Simulation summary

At the PBEsol level, MnFe8Ni3 (space group Pmmm) (on the lattice of MnFe8Pd3) shows a net magnetic moment μ of 2.24 μB/atom.
According to WC, Cu3Au-type Ni₃Sn (+1% (001) biaxial strain) has a mean atomic volume of 12.6 Å3/atom. As measured, unstrained Ni3Sn (Pm-3m) has a volume of 13.03 Å³/atom (diffraction).
At the PBEsol level, tetragonal Pu₃Al (space group P4mm) (remark: doubtful) shows a length of lattice vector c of 3.757 Å.
At the LDA level, hexagonal SrLiAs (space group P6₃/mmc) (remark: doubtful) shows an effective mass of electrons of 0.15 m₀.
According to PBEsol, tetragonal NpNi₂Ge₂ (space group P4/mmm) (+1.5% strain along [001], no Poisson relaxation) (remark: doubtful) has a minimum first-shell coordination distance d_min of Ni of 2.338 Å and a longest Ni bond length in the first coordination shell of 2.349 Å.
At the rVV10 level, monoclinic C₆H₂₂N₂O₆P₂ (space group P2₁/c) shows a mean atomic volume of 8.2 Å3/atom. In experiments on it, the volume is 8.55 Å³/atom (183 K, diffraction).
According to HSE06, CrRhPtPd (space group P4mm) (+3% biaxial strain in the (100) plane) has a DOS within ~0.4 eV of E_F of 0.548 states/eV per atom and a max. atomic spin moment m_s of 3.313 μB.
According to HSE06, monoclinic CoAgCu₆ (space group P2/m) has a mean atomic volume of 12.9 Å3/atom.
At the LDA level, rhombohedral Bi₃SbTe₆ (space group R-3m) (ordering with R-3m symmetry, 0% of pairs unlike) (remark: doubtful: it includes the strain energy of another functional's geometry) shows a heat of formation of -0.19 eV atom⁻¹.
At the PET-OMAD-S (machine-learned potential) level, tetragonal Mg₈Ag₆AlSn (space group I4/mmm) (remark: doubtful: it relaxed to a cell whose proportions differ from the given one's by over 8%; without LO-TO splitting) shows a highest-frequency Γ mode without LO–TO splitting of 265 cm⁻¹.
At the r2SCAN level, Ag2SbGaTe4 (space group Ama2) shows a heat of formation of -0.12 eV atom⁻¹.
According to r2SCAN, TaNb2Ni2Al7 (space group Cm) (+2% biaxial strain in the (100) plane) has a lattice constant a of 13.39 Å, a lattice parameter b of 5.503 Å, a length of lattice vector c of 5.034 Å, a mass density of 6.042 g/cm3, an average nearest-neighbor distance of 2.648 Å and a minimum first-shell coordination distance d_min of Al of 2.587 Å.
According to r2SCAN, cubic Ta (tantalum metal) (space group Fd-3m) has a lattice constant a of 7.646 Å, a mass density of 16.13 g/cm3 and an average nearest-neighbor distance of 2.859 Å. Experiment gives Ta (Im-3m) a density of 16.6 g/cm³ (bulk).
At the TASK level, triclinic C₄H₆O₂Se₂ (space group P-1) shows a theoretical bandgap of 2.36 eV.
According to rev-vdW-DF2, 1T-tin(IV) selenide (space group P-3m1) (+1.5% (10-10) biaxial strain) has a theoretical E_g^dir of 0.696 eV. In experiments on unstrained SnSe2 (P-3m1), the smallest direct gap is 1.62 eV (optical measurement).
At the vdW-DF2 level, tetragonal Mg₂GdAg (space group I4/mmm) (under 3 GPa) shows a DOS within ~0.4 eV of E_F of 1.538 states/eV per atom and a max. atomic spin moment m_s of 6.851 μB.
At the optB86b-vdW level, monoclinic Ag₂AlBiO₄ (space group P2/m) shows a heat of formation of -1.41 eV atom⁻¹.
According to PET-OMat-S (machine-learned potential), trigonal Fe₇Ni₂ (space group P-3m1) has a heat of formation of 0.03 eV atom⁻¹.
At the PET-OMat-S (machine-learned potential) level, tetragonal Os₄Al (space group I4/m) shows a heat of formation of 0.05 eV atom⁻¹.
According to WC, SnWS4 (space group Pmma) has a theoretical bandgap of 0.00 eV.
According to PBEsol, Pt3Ni2Al (space group Cmmm) (remark: without LO-TO splitting) has a highest-frequency Γ mode without LO–TO splitting of 337 cm⁻¹.
According to r2SCAN, rhombohedral BaScB₂O₆ (space group R-3) (ε_[1-100] = +2%, uniaxial) has a mean atomic volume of 13.2 Å3/atom.
At the r2SCAN level, orthorhombic Sr₃Mn₂O₅ (space group Immm) shows a mass density of 5.266 g/cm3, an average nearest-neighbor distance of 2.135 Å, a lattice constant a of 3.572 Å, a lattice parameter b of 3.900 Å, a length of lattice vector c of 20.49 Å and a mean bond length between the Mn site and its 4 nearest neighbours of 1.952 Å.
At the MACE-MPA-0 (machine-learned potential) level, orthorhombic RuCuAl₂ (space group Imm2) shows a heat of formation of -0.34 eV atom⁻¹.
At the PBEsol+DMFT level, cubic VFe₃ (space group Pm-3m) shows a maximum dynamically screened moment of a d shell in the paramagnetic state of 0.645 μB, a largest unscreened (instantaneous) d-shell local moment of 1.885 μB and a quasiparticle mass enhancement factor m*/m_b of 1.875.
According to rev-vdW-DF2, monoclinic PtSi₂O₄ (space group P2₁/c) (ε_[100] = -2%, uniaxial) has an E(ε) − E(0) of 4.242 meV per atom and an applied uniaxial stress (σ > 0 for tension) of -6.183 GPa.
According to r2SCAN, monoclinic Ti₅Mg₂ (space group C2/m) (ε_[010] = +2.25%, uniaxial) has a lattice constant a of 9.499 Å, a lattice parameter b of 4.184 Å, a length of lattice vector c of 6.487 Å, a mass density of 3.749 g/cm3, an average nearest-neighbor distance of 2.882 Å and a minimum first-shell coordination distance d_min of Mg of 2.870 Å.
At the r2SCAN level, orthorhombic PbBi₂S₄ (space group Cmcm) shows a median optical transition energy of 3.308 eV.
According to PET-OMat-S (machine-learned potential), orthorhombic PbCdSnTe₃ (space group Imm2) has a lowest ω_opt(Γ) (< 0 if imaginary) of -39.85 cm⁻¹.
According to AM05, tetragonal Cu₃CoPtNi (space group P4mm) has a mean atomic volume of 11.7 Å3/atom.
According to LDA, hexagonal Mg₂ZnAl (space group P6₃/mmc) has a heat of formation of 0.02 eV atom⁻¹.
According to r²SCAN+D3(BJ), S (space group Pnnm) (+3% biaxial strain in the (001) plane) (remark: doubtful) has a length of lattice vector c of 14.39 Å and an ε_⊥ (normal to the (001) plane) of -1.009 %. Experimentally, S (Pnnm) has a = 4.725, b = 9.104, c = 14.532 Å (diffraction, on the paper's own axes).